First-principles data

* beta-silicon nitride(0001) surface, film thickness 5.8 Å: RPBE (remark: doubtful: it includes the strain energy of another functional's geometry) γ_surf 2.39 J m⁻²; vs measured: Si3N4 (phase not stated): mean surface energy = 1.8 J/m² (powder, clean, not oxidised)
* Ti3SnO8 in C222: GGA-PBE shear modulus (VRH average) 48.22 GPa, Young's modulus (Voigt–Reuss–Hill average) 132.2 GPa, energy of mixing ΔE_mix (reference states: SnO₂ and TiO₂, both in space group I41/amd) 19.82 meV atom⁻¹, polycrystalline Poisson's ratio ν (Hill average) 0.371, polycrystalline longitudinal sound velocity 7.348 km/s, transverse acoustic velocity vT in polycrystalline form 3.323 km/s
* Ga₃As₂P(100) surface in I4̄m2, film thickness 6.0 Å: GGA-PBEsol (remark: doubtful: it includes the strain energy of another functional's geometry) γ_surf 0.78 J m⁻²
* Ag (silver), (001) surface plane, film thickness 4.1 Å: EAM (force field) γ_surf 1.00 J m⁻²; vs measured: Ag (Fm-3m): mean surface energy = 1.14 J/m² (crystal-vapor)
* ScInAl2O6 in Cm: mBJ harmonic average of the effective mass of holes over crystal directions 4.325 mₑ
* CsCNS in Pnma: revTPSS computed VBM–CBM gap 4.57 eV
* TaSiC₂ in P6₃mc, neutral Si vacancy, supercell size: 32 atoms: GGA-PBEsol electronic density of states near the Fermi level (within about 0.4 eV) 0.348 states/eV per atom
* Zn₂ZrTiO₆ in C2/m: rigid-ion Morse (force field) incompressibility 160 GPa
* SnPbSi₄Ge₆ in C222: GGA-PBE (remark: doubtful: it includes the strain energy of another functional's geometry) energy of mixing ΔE_mix (reference states: SnSi₂Ge₃ and PbSi₂Ge₃, both in space group I4̄m2) 1.473 meV atom⁻¹
* CdI2-type platinum dioxide, 2D form, 1 monolayer: rev-vdW-DF2 computed VBM–CBM gap 1.65 eV; vs measured: PtO2 (P-3m1): band gap = 1.8 eV (nanostructure, quoted from Jin et al.)
* Al3GaO6 in R3, Pb substituting for Al (site 2 of 3), 1 in 12: RPBE+D3 total spin magnetic moment of the cell 0.990 Bohr magnetons, maximum atom-resolved spin moment 0.242 Bohr magnetons
* Sr₂TiSnO₆(100) surface in I4/m, film thickness 11.3 Å: GGA-PBEsol ionisation energy 6.38 eV